First-principles data

Crystal; Space group; System; Method; Remark; Result; experiment
Se; Pm-3m; -; LAK; -; volume 23.2 Å³/atom; Se (P21/c): volume 30.28 Å³/atom (diffraction)
tetragonal Th2O2SeS; P4mm; -; r2SCAN; -; "density 9.050 g/cm³; mean distance to the nearest neighbour 2.623 Å; mean distance from Se to its 13 nearest neighbours 3.233 Å; mean distance from S to its 13 nearest neighbours 3.213 Å"; -
triclinic Pt3PdSe4S4; P-1; -; PBEsol; -; mean electron mass 0.50 m_e; -
hexagonal ordered W0.25Mo0.75N; P-6m2; Cl substituting for N (Cl_{N}) (next to 6 Mo), sublattice concentration 1/16; LDA; -; density of states within about 0.4 eV of the Fermi level 0.442 states/eV per atom; -
trigonal Cu3AgTa2; P3m1; W substituting for Ta (W_{Ta}) (next to 3 Ag, 3 Cu and 6 Ta), 25% W-doped; LDA; -; density of states within about 0.4 eV of the Fermi level 0.572 states/eV per atom; -
monoclinic In2AlNP2; Pm; -; PBEsol; -; energy of mixing from In3NP2 and Al3NP2 in the Pm structure 27.64 meV/atom; -
trigonal Co2NiSi6; P-3m1; -; PBEsol; -; density of states within about 0.4 eV of the Fermi level 0.256 states/eV per atom; -
triclinic Si2GeC; P1; -; PBEsol; -; "lattice constant a 6.034 Å; lattice constant b 6.056 Å; lattice constant c 6.058 Å"; -
CdHg3I3Br5; Pmm2; -; PBE+D3(BJ); -; mean distance from Br to its 2 nearest neighbours 2.682 Å; -
trigonal TiHf2CN2; P-3m1; neutral vacancy on the N sublattice (V_{N}), vs. pure elements, 24 atoms/cell; PBE; -; defect formation energy 2.85 eV; -
V5S4; I4/m; (110) surface, 12.5 Å film; PBEsol; -; density of states within about 0.2 eV of the Fermi level 0.892 states/eV per atom; -
GeSe2; P3121; -; PBEsol; doubtful; static permittivity 16.7; -
cubic aluminum phosphide; -; neutral Al antisite on the P site (Al_{P}), 32-atom supercell, P-rich conditions; PET-OMat-S (machine-learned potential); -; defect formation energy 5.38 eV; -
rhombohedral TaVC2 (10-10); R-3m; 4.4 Å thick layer; r2SCAN; -; work function 4.53 eV; -
monoclinic ordered Sc0.4In0.4Ga0.2N; Cm; neutral vacancy on the N sublattice (V_{N}) (site 2 of 5), vs. pure elements, 30 atoms/cell; r2SCAN; -; defect formation energy 2.92 eV; -
rhombohedral ordered Cd0.2Mg0.8Se0.2Te0.8; R-3m; -; r2SCAN; -; density of states within about 0.4 eV of the Fermi level 0.044 states/eV per atom; -
tetragonal ordered Mg0.5Zn0.5O; P-4m2; Cu substituting for Mg (Cu_{Mg}), sublattice concentration 1/8; optB88-vdW; doubtful: it includes the strain energy of another functional's geometry; substitution energy 5.30 eV; -
rhombohedral AlBAs2 (11-20); R3m; 3.7 Å thick layer; PBE; -; computed smallest direct gap 1.488 eV; -
L12 AlFe3; Pm-3m; neutral Fe-on-Al antisite, 32-atom cell, Fe-rich; LAK; doubtful: it includes the strain energy of another functional's geometry; defect formation energy 0.93 eV; -
Mn6Ga2CN; P4/mmm; -; PBE; -; "density of states within about 0.4 eV of the Fermi level 0.829 states/eV per atom; spin polarisation near the Fermi level -25.46 %; largest spin moment on one atom 1.332 μB"; -
t-hafnium oxide (100); -; 7.1 Å thick layer; LAK; doubtful: it includes the strain energy of another functional's geometry; surface energy 1.29 J/m2; -
tetragonal PbSnSeTe (100); P4/nmm; 6.6 Å thick layer; r2SCAN; -; computed band gap 0.41 eV; -
orthorhombic Zr2PbBaO6; Amm2; neutral native Ba interstitial (Ba_{i}), vs. pure elements, 30 atoms/cell; MACE-MPA-0 (machine-learned potential); -; defect formation energy 0.45 eV; -
trigonal ordered Mg0.25Zn0.75O; P3m1; P substituting for O (P_{O}) (site 2 of 4), sublattice concentration 1/16; SevenNet-0+D3(BJ) (machine-learned potential); -; substitution energy 4.34 eV; -